- rhombohedral MgSSe4Zn4 (R3m, rhombohedral): HSE06 hybrid DFT computed direct band gap 2.613 eV
- O3-sodium cobalt oxide (R-3m, rhombohedral), (11-20) slab, film 8.7 angstroms in thickness: r2SCAN meta-GGA computed direct band gap 0.478 eV
- rhombohedral Bi2GeTe4 (R3m, rhombohedral), isolated sheet, layer count 1: HSE06 hybrid DFT computed direct band gap 0.879 eV; vs experimental value: bulk Bi2GeTe4 (R-3m): band gap = 0.23 eV
- triclinic lead oxalate (PbC2O4) (P-1, triclinic), isolated sheet, layer count 1: DFT-LDA computed direct band gap 2.907 eV
- Li3Sb (Fm-3m), (110) surface, 4.6 Å film: HSEsol computed direct band gap 1.137 eV; vs experimental value: Li3Sb (Fm-3m): smallest direct gap = 3.1 eV (film, optical)
- trigonal indium gallium selenide (InGaSe2) (P-3m1, trigonal), isolated sheet, layer count 1: PBE+D3(BJ) computed direct band gap 1.638 eV
- monoclinic sodium cuprate(III) (NaCuO2) (C2/m, monoclinic), (0 1 0) slab, film 4.2 angstroms in thickness: WC (remark: doubtful: the gap is so narrow that the bands may be crossed or inverted) computed direct band gap 0.062 eV
- HfO2 (Pca21), (100) surface, 5.2 Å film: HSE06@PBE computed direct band gap 5.915 eV; vs experimental value: bulk HfO2 (monoclinic, P21/c): smallest direct gap = 5.61 eV (powder, 300 K, diffuse reflectance)
- monoclinic silicon (Si) (C2/m, monoclinic), (0 0 1) slab, H-terminated 11.1 Å slab: HSE06@PBE computed direct band gap 2.041 eV; vs experimental value: bulk Si (Fd-3m): smallest direct gap = 3.5 eV (approximate value)
- zinc selenide (ZnSe), (10-10) slab, ~10 Å thick, outermost Se replaced by Te: HSE06 hybrid DFT computed direct band gap 2.090 eV
- tetragonal magnesium fluoride, (0 0 1) slab, film 4.5 angstroms in thickness: DFT-LDA computed direct band gap 5.742 eV; vs experimental value: bulk MgF2 (P42/mnm): optical gap = 11.8 eV (single crystal)
- SnGeO4 (P-421m), (100) surface, 9.2 Å film: DFT (PBEsol) computed direct band gap 1.663 eV
- monoclinic SSeSn (C2/m, monoclinic), isolated sheet, 2L: PBE0@PBE computed direct band gap 2.436 eV
- CsAg3S2 (C2/m), (100) surface, 7.3 Å film: PBE+D4 computed direct band gap 1.014 eV
- Zn2PBr (P3m1), sheet, 1 layer: r²SCAN+D3(BJ) computed direct band gap 0.683 eV
- rock-salt zinc oxide (Fm-3m, cubic): PBEsol+U computed direct band gap 1.912 eV; vs experimental value: ZnO (wurtzite, P63mc): band gap = 3.37 eV
- beta-silicon nitride, (0001) slab, film 4.3 angstroms in thickness: DFT-LDA computed direct band gap 1.406 eV; vs experimental value: bulk Si3N4 (Fd-3m): band gap = 4.85 eV (powder, soft X-ray emission and absorption)
- cubic SiSn (F-43m, cubic), (1 1 0) slab, H-terminated 8.5 Å slab: HSE06@PBE computed direct band gap 1.762 eV
- monoclinic zirconium titanium tin sulfide (ZrTi2SnS8) (P2, monoclinic), isolated sheet, 2L: HSE06 hybrid DFT (remark: doubtful: the cells may differ in a second way, such as a distortion that only some of them made, so their differences needn't come from the stated change) computed direct band gap 1.271 eV
- rhombohedral magnesium zinc oxide (MgZnO2) (R-3m, rhombohedral), (11-20) slab, film 9.0 angstroms in thickness: DFT (PBE) computed direct band gap 1.190 eV; vs experimental value: MgZnO2 (alloy, P63mc): band gap = 4.5 eV (film)
- B1 lead sulfide: DFT (PBE) computed direct band gap 0.313 eV; vs experimental value: smallest direct gap = 0.41 eV (rocksalt, 300 K, direct)
- Ge2BiSbTe5 (Cm): HSE06@PBE computed direct band gap 0.368 eV
- monoclinic AsO4Sb (P21/m, monoclinic): HSE06@PBE computed direct band gap 4.803 eV
- α-cristobalite GeO2 (P41212): HSE06@PBE computed direct band gap 5.303 eV; vs experimental value: GeO2 (rutile, P42/mnm): band gap = 4.6 eV